Computed values

Ca$_5$Ba$_2$ in #12 / PET-OMat-S (machine-learned potential) / bulk modulus: 13 GPa
GaAlSb2 in Cm / PET-MAD-S 1.6 (machine-learned potential) (remark: doubtful: the cell is unstable against strain in DFT) / bulk modulus: 31 GPa
chalcopyrite silver gallium telluride / SevenNet-l3i5+D3(BJ) (machine-learned potential) / bulk modulus: 44 GPa; vs expt.: bulk modulus = 41.2 GPa (by x-ray diffraction under pressure, on a powder)
Mo$_3$TiN$_4$ in #164 / PET-OMAD-S (machine-learned potential) / bulk modulus: 324 GPa